First-principles data

formula  space group  system  theory  remark  result  experiment
SrAu2Cu  R-3m  Ag substituting for Cu, 1 in 8  r²SCAN  -  near-Fermi-level density of states (DOS, window half-width ≈ 0.4 eV) 0.267 states/eV per atom  -
cubic strontium ferrate(IV)  -  -  AM05  -  near-Fermi-level density of states (DOS, window half-width ≈ 0.4 eV) 0.250 states/eV per atom; electron spin polarization in an energy window around E<sub>F</sub> -33.74 %; maximum local spin moment 2.775 μB  ordered moment 2.96 μB (cubic perovskite, single crystal, for Fe, 2 K, single-crystal neutron diffraction)
LaPt<sub>6</sub>Ge<sub>3</sub>Si  No. 187  neutral Ge vacancy (V<sub>Ge</sub>), supercell size: 33 atoms  HSE06  -  near-Fermi-level density of states (DOS, window half-width ≈ 0.4 eV) 0.312 states/eV per atom  -
ScMo<sub>2</sub>Al<sub>2</sub>In<sub>2</sub>  No. 44  -  r²SCAN  -  near-Fermi-level density of states (DOS, window half-width ≈ 0.4 eV) 0.497 states/eV per atom; Hill-averaged shear modulus G<sub>H</sub> 72.74 GPa; Young's modulus E in the Hill approximation 184.4 GPa; mixing enthalpy with respect to I4/mmm ScMo<sub>2</sub>Al<sub>4</sub> and I4/mmm ScMo<sub>2</sub>In<sub>4</sub> 42.15 meV atom⁻¹; Poisson's ratio (Voigt–Reuss–Hill average) 0.268; longitudinal sound velocity v<sub>l</sub> (polycrystalline) 5.827 km/s  -
ZrCuGaGe  No. 129  substitutional Zn impurity at the Cu site (Zn<sub>Cu</sub>), 1/8 substitution  r2SCAN+SOC  -  near-Fermi-level density of states (DOS, window half-width ≈ 0.4 eV) 0.461 states/eV per atom  -
MgY<sub>2</sub>Ni<sub>9</sub>  No. 12  substitutional La impurity at the Y site (La<sub>Y</sub>), 1/6 substitution  PBEsol  -  near-Fermi-level density of states (DOS, window half-width ≈ 0.4 eV) 0.976 states/eV per atom; electron spin polarization in an energy window around E<sub>F</sub> -19.53 %; total spin magnetic moment of the cell 5.297 μB; maximum local spin moment 0.325 μB  -
HfRh6Ga  P4/mmm  -  HSE06  -  near-Fermi-level density of states (DOS, window half-width ≈ 0.4 eV) 0.514 states/eV per atom  -
Hf<sub>2</sub>Ti<sub>2</sub>SSe<sub>7</sub>  No. 156  substitutional Sc impurity at the Ti site (Sc<sub>Ti</sub>) (site 2 of 2), 12.5% Sc doping  AM05  doubtful: the average over energy may be far from the value at the Fermi level itself, and can even change the other way  near-Fermi-level density of states (DOS, window half-width ≈ 0.4 eV) 0.226 states/eV per atom  -
AuCu<sub>2</sub>  No. 139  substitutional Ag impurity at the Au site (Ag<sub>Au</sub>), 20% Ag doping  WC  -  near-Fermi-level density of states (DOS, window half-width ≈ 0.4 eV) 0.275 states/eV per atom  -
NbGeTe4  Cmc21  -  r2SCAN+D3(BJ)  -  near-Fermi-level density of states (DOS, window half-width ≈ 0.4 eV) 0.410 states/eV per atom  -
Pt<sub>5</sub>S<sub>2</sub>Se<sub>3</sub>Te<sub>5</sub>  No. 156  neutral antisite Se on the Pt sublattice (Se<sub>Pt</sub>) (site 2 of 5), supercell size: 60 atoms  rVV10  -  near-Fermi-level density of states (DOS, window half-width ≈ 0.4 eV) 0.337 states/eV per atom  -
Sr<sub>2</sub>Cu<sub>3</sub>O<sub>5</sub>  No. 65  substitutional C impurity at the O site (C<sub>O</sub>) (site 1 of 3), 10% C doping  r²SCAN  -  near-Fermi-level density of states (DOS, window half-width ≈ 0.4 eV) 0.310 states/eV per atom  -
La<sub>2</sub>Cu<sub>3</sub>Ga<sub>6</sub>  No. 189  -  HISS  -  near-Fermi-level density of states (DOS, window half-width ≈ 0.4 eV) 0.418 states/eV per atom  -
filled skutterudite SrRu<sub>4</sub>Sb<sub>12</sub>  -  -  r2SCAN+SOC  -  near-Fermi-level density of states (DOS, window half-width ≈ 0.4 eV) 0.602 states/eV per atom  -
Hf<sub>2</sub>Zr<sub>3</sub>CrN<sub>6</sub>  No. 164  substitutional vanadium impurity at the Hf site, 1/6 substitution  HSE06  -  near-Fermi-level density of states (DOS, window half-width ≈ 0.4 eV) 0.199 states/eV per atom; electron spin polarization in an energy window around E<sub>F</sub> -23.01 %; total spin magnetic moment of the cell 10.06 μB; maximum local spin moment 2.526 μB  -
Ba<sub>2</sub>Ir<sub>2</sub>SnSi  No. 99  neutral Si vacancy (V<sub>Si</sub>), supercell size: 24 atoms  vdW-DF-C09  -  near-Fermi-level density of states (DOS, window half-width ≈ 0.4 eV) 0.640 states/eV per atom  -
yttrium nickel borocarbide  No. 139  -  r²SCAN  -  near-Fermi-level density of states (DOS, window half-width ≈ 0.4 eV) 0.401 states/eV per atom  -
Zn<sub>2</sub>In<sub>2</sub>PNO<sub>2</sub>  No. 6  -  PBEsol  -  near-Fermi-level density of states (DOS, window half-width ≈ 0.4 eV) 0.078 states/eV per atom; mixing enthalpy with respect to Pmc21 ZnInNO and Pmc21 ZnInPO 62.15 meV atom⁻¹  -
La<sub>2</sub>HfRh<sub>4</sub>Ge<sub>3</sub>  No. 115  neutral Hf self-interstitial (Hf<sub>i</sub>), supercell size: 30 atoms  r²SCAN  -  near-Fermi-level density of states (DOS, window half-width ≈ 0.4 eV) 0.551 states/eV per atom  -
Ba<sub>2</sub>Pt<sub>3</sub>AgSn<sub>4</sub>  No. 115  neutral Pt vacancy (V<sub>Pt</sub>) (5-fold site), supercell size: 30 atoms  HSE06  -  near-Fermi-level density of states (DOS, window half-width ≈ 0.4 eV) 0.430 states/eV per atom  -
TaW<sub>3</sub>S<sub>3</sub>Se<sub>5</sub>  No. 6  neutral antisite Se on the S sublattice (Se<sub>S</sub>) (site 1 of 3), supercell size: 24 atoms  HSE06+D3(BJ)  -  near-Fermi-level density of states (DOS, window half-width ≈ 0.4 eV) 0.213 states/eV per atom  -
La<sub>4</sub>Ga<sub>3</sub>Sn  No. 25  -  optPBE-vdW  -  near-Fermi-level density of states (DOS, window half-width ≈ 0.4 eV) 1.008 states/eV per atom  -
CaNb<sub>23</sub>Au<sub>8</sub>  No. 119  -  r2SCAN+SOC  -  near-Fermi-level density of states (DOS, window half-width ≈ 0.4 eV) 1.040 states/eV per atom  -
Ni<sub>2</sub>Cu<sub>3</sub>Al<sub>4</sub>In  No. 8  -  LDA  -  near-Fermi-level density of states (DOS, window half-width ≈ 0.4 eV) 0.300 states/eV per atom  -
Nb<sub>4</sub>GeC<sub>2</sub>Sb  No. 187  neutral Sb self-interstitial (Sb<sub>i</sub>), supercell size: 32 atoms  r2SCAN+SOC  -  near-Fermi-level density of states (DOS, window half-width ≈ 0.4 eV) 0.441 states/eV per atom  -
Mg5Rh4Pt  P4/mmm  -  SOGGA  -  near-Fermi-level density of states (DOS, window half-width ≈ 0.4 eV) 0.643 states/eV per atom  -
TiVPt<sub>6</sub>  No. 123  substitutional Ta impurity at the vanadium site (Ta<sub>V</sub>), 1/4 substitution  r²SCAN  -  near-Fermi-level density of states (DOS, window half-width ≈ 0.4 eV) 0.540 states/eV per atom; electron spin polarization in an energy window around E<sub>F</sub> 40.41 %; total spin magnetic moment of the cell 5.616 μB; maximum local spin moment 1.925 μB  -
Ca<sub>3</sub>TaNb<sub>3</sub>N<sub>8</sub>  No. 166  neutral Ca vacancy (V<sub>Ca</sub>), supercell size: 30 atoms  HSE06  -  near-Fermi-level density of states (DOS, window half-width ≈ 0.4 eV) 0.183 states/eV per atom  -
LaY<sub>14</sub>Zr  No. 123  neutral Y vacancy (V<sub>Y</sub>) (site 5 of 5), supercell size: 32 atoms  PBEsol  -  near-Fermi-level density of states (DOS, window half-width ≈ 0.4 eV) 1.528 states/eV per atom  -
Pt5PdTe12  C2/m  -  BEEF-vdW  -  near-Fermi-level density of states (DOS, window half-width ≈ 0.4 eV) 0.381 states/eV per atom  -
Fe<sub>8</sub>Co<sub>4</sub>SiGe<sub>3</sub>  No. 215  -  PBEsol  -  near-Fermi-level density of states (DOS, window half-width ≈ 0.4 eV) 0.629 states/eV per atom; electron spin polarization in an energy window around E<sub>F</sub> 2.42 %; maximum local spin moment 2.706 μB; mixing enthalpy with respect to F-43m Fe<sub>2</sub>CoGe and F-43m Fe<sub>2</sub>CoSi 1.582 meV atom⁻¹  -
D024 TiPt3  P63/mmc  Sc substituting for Pt (site 1 of 2), 1 in 24  r2SCAN+SOC  -  near-Fermi-level density of states (DOS, window half-width ≈ 0.4 eV) 0.542 states/eV per atom  -